Computed values

Calculations on ZrAg2Cd in Fm-3m, #225 with GGA-PBEsol (remark: without LO-TO splitting) yield a highest phonon wavenumber at q = 0 (without LO–TO splitting) of 171 cm⁻¹.
Calculations on Zr2Ni in I4/mcm, #140 with r²SCAN yield a ρλ along the c-axis of 17.39 10⁻¹⁶ Ω m².
With GGA-PBEsol, we obtain for GaAlP2 in P-4m2, #115 (-2% (001) biaxial strain) a V/N of 20 Å³/atom.
Calculations on PdTe2 in P-3m1, #164 (1 GPa) with GGA-PBEsol yield a basal-plane resistivity scaling figure of merit (ρ_0λ) of 11.95 10⁻¹⁶ Ω m² and a ρλ along the c-axis of 13.10 10⁻¹⁶ Ω m².
With GGA-PBEsol, we obtain for hexagonal MoP (+1.5% [1-100] uniaxial strain) a dimensionless electron–phonon coupling λ_el-ph of 0.267 and a mean free path of electrons at 300 K of 10.89 nm.
Measurements on GaP (F-43m) find a hole mass of 0.6 m_e (cubic). With GGA-PBE, we obtain for zinc-blende GaP in F-43m an orientationally averaged effective hole mass (harmonic average) of 0.213 m0.
Calculations on SnSi3 in P3m1 (-0.8% biaxial strain in the (0001) plane) with r²SCAN yield an E_strain of 1.749 meV/atom and a ⟨σ_∥⟩ (tension positive) of -1.521 GPa.
With GGA-PBE, we obtain for GaAlSb2 in P-4m2, #115 a V/N of 30 Å³/atom.
With DFT-LDA, we obtain for MgZn2Te3 in P3m1, #156 (using the MgCd2Te3 cell parameters) an electron band mass of 0.07 m0.
As measured, unstrained CdTe (F-43m) has a density of 5.849 g/cm³. With GGA-PBEsol, we obtain for zinc-blende CdTe (+2.4% (001) biaxial strain) a calculated density of 5.747 g/cc, an average nearest-neighbor distance of 2.826 angstrom, a shortest bond length from Te to its first coordination sphere of 2.826 angstrom, a maximum distance from Te to its first-shell neighbors of 2.826 angstrom and an ε_⊥ (normal to the (001) plane) of -3.325 %.
Calculations on KYS2 in R-3m, #166 with WC (remark: doubtful: it includes the strain energy of another functional's geometry) yield an E_f of -2.0 eV atom⁻¹.
With PET-OMat-S (machine-learned potential), we obtain for MoAlN2 in P3m1, #156 a lowest zone-centre optic mode frequency (negative when imaginary) of 201.9 cm⁻¹.
Measurements on InN (P63mc) find a C44 of 55 GPa (film, grazing-incidence inelastic x-ray scattering). With GGA-PBEsol, we obtain for w-InN (+3% (0001) biaxial strain) an elastic constant C44 of 52.66 GPa, an E_strain of 19.83 meV/atom, a ⟨σ_∥⟩ (tension positive) of 6.827 GPa, a Poisson's ratio (Voigt–Reuss–Hill average) of 0.294, a speed of sound (longitudinal, polycrystalline) of 5.248 km s⁻¹ and a v_t (polycrystal) of 2.833 km s⁻¹.
Calculations on B2 MgY in Pm-3m, #221 (+0.8% [110] uniaxial strain) with GGA-PBE yield a density of states within about 0.2 eV of the Fermi energy of 1.237 states/eV per atom and a Fermi velocity averaged over the Fermi surface of 2.912 10⁵ m/s.
With Tersoff (force field), we obtain for SiGe in P-3m1, #164 (+1% (0001) biaxial strain) an E_strain of 2.617 meV/atom and a ⟨σ_∥⟩ (tension positive) of 1.943 GPa.
Calculations on YTe in P-6m2, #187 (using the ZrTe cell parameters) with GGA-PBEsol yield an average nearest-neighbor distance of 2.894 angstrom and an average Y-site bond length (6 nearest neighbors) of 2.894 angstrom.
Calculations on HfTiC in R3m, #160 with PET-MAD-S 1.6 (machine-learned potential) yield an elastic constant C11 of 283.9 GPa, an elastic constant C12 of 64.18 GPa, an elastic constant C13 of 53.57 GPa, an elastic constant C33 of 249.5 GPa and an elastic constant C44 of 4.68 GPa.
As measured, Y (P63/mmc) has a volume of 33.18 Å³/atom (diffraction). With DFT-LDA, we obtain for hexagonal close-packed Y a V/N of 30 Å³/atom.
Calculations on Al2GaN3 in I4/mmm, #139 with GGA-PBEsol yield a lowest zone-centre optic mode frequency (negative when imaginary) of 202.9 cm⁻¹, a mean κ_lat (T = 300 K) of 26.59 W/(m K), a phonon thermal conductivity perpendicular to the c-axis at 300 K of 30.34 W/(m K), a lattice thermal conductivity in the c direction at 300 K of 19.10 W/(m K) and a κ_l,avg (300 K, no isotope scattering) of 26.75 W/(m K).
With r²SCAN, we obtain for Pt in Fm-3m (+2.4% biaxial strain in the (001) plane, other dimensions held) a basal-plane resistivity scaling figure of merit (ρ_0λ) of 3.812 10⁻¹⁶ Ω m², a ρλ along the c-axis of 3.742 10⁻¹⁶ Ω m², an E_strain of 29.14 meV/atom and a ⟨σ_∥⟩ (tension positive) of 11.80 GPa.
With PET-OMAD-S (machine-learned potential), we obtain for Y3Mg2Tl in P-3m1 a v_t (polycrystal) of 1.918 km s⁻¹ and a Debye temperature from elastic wave velocities of 215.1 K.
In experiments on ScS (Fm-3m) at ambient pressure, the volume is 17.23 Å³/atom (diffraction). Calculations on rock-salt ScS in Fm-3m (at 2 GPa) with r²SCAN yield a V/N of 17 Å³/atom.
Calculations on CaGaO in P4/nmm, #129 with SevenNet-l3i5 (machine-learned potential) yield an elastic constant C44 of 23.40 GPa, a Poisson's ratio (Voigt–Reuss–Hill average) of 0.335, a speed of sound (longitudinal, polycrystalline) of 5.234 km s⁻¹, a v_t (polycrystal) of 2.605 km s⁻¹ and a Debye temperature from elastic wave velocities of 344.1 K.
Calculations on zinc-blende BeSe in F-43m, #216 (-1.5% (001) biaxial strain) with GFN1-xTB (tight binding) yield a V/N of 17 Å³/atom.
With PET-OMAD-S (machine-learned potential), we obtain for L10 AgPd in P4/mmm a shear modulus (VRH average) of 47.99 GPa, a Hill Young's modulus E_H of 129.9 GPa, a maximum zone-centre phonon frequency ω_max of the modelled cell of 201.7 cm⁻¹, a mixing enthalpy (reference states: Ag and Pd, both in space group Fm-3m) of -9.506 meV/atom, a Poisson's ratio (Voigt–Reuss–Hill average) of 0.353 and a speed of sound (longitudinal, polycrystalline) of 4.294 km s⁻¹.
Experimentally, LiI (Fm-3m) at ambient pressure has a volume of 27.00 Å³/atom (diffraction). With PET-OMAD-S (machine-learned potential), we obtain for LiI in Fm-3m, #225 (0.5 GPa) a V/N of 25 Å³/atom.
Measurements on ZnS (P63mc) find an electron mass of 0.28 m_e (experimental value quoted from Madelung's 1992 compilation). Calculations on wurtzite ZnS in P63mc, #186 with GGA-PBEsol yield an electron band mass of 0.17 m0.
Measurements on PbSe (Fm-3m) find a smallest direct gap of 0.29 eV (rocksalt, 300 K). Calculations on rock-salt PbSe with PBE0 yield a theoretical minimum vertical band gap of 1.351 eV.
When NbP (non-centrosymmetric tetragonal, I41md) is measured, the resistivity is 33 μΩ cm (single crystal, 300 K, electrical transport). With GGA-PBEsol, we obtain for NbP in P-6m2 a ρ(300 K) of 25 micro-ohm cm.
With GGA-PBEsol, we obtain for α-Sc (-4.5% axial strain along [0001] at fixed cross-section) a basal-plane resistivity scaling figure of merit (ρ_0λ) of 13.32 10⁻¹⁶ Ω m², a ρλ along the c-axis of 4.786 10⁻¹⁶ Ω m², an E_strain of 16.74 meV/atom and a uniaxial normal stress (compression negative) of -5.311 GPa.
Calculations on zincite (ZnO) with Tersoff (force field) yield a lowest zone-centre optic mode frequency (negative when imaginary) of 115.8 cm⁻¹.
Calculations on TaNbSi in P3m1, #156 with r²SCAN yield an elastic constant C13 of 140.6 GPa, an elastic constant C33 of 279.6 GPa, an elastic constant C44 of 76.85 GPa, a Drude plasma energy ħω_p averaged over directions of 4.706 eV, an ab-plane unscreened plasma frequency of 4.985 eV and an ω_p ∥ c of 4.092 eV.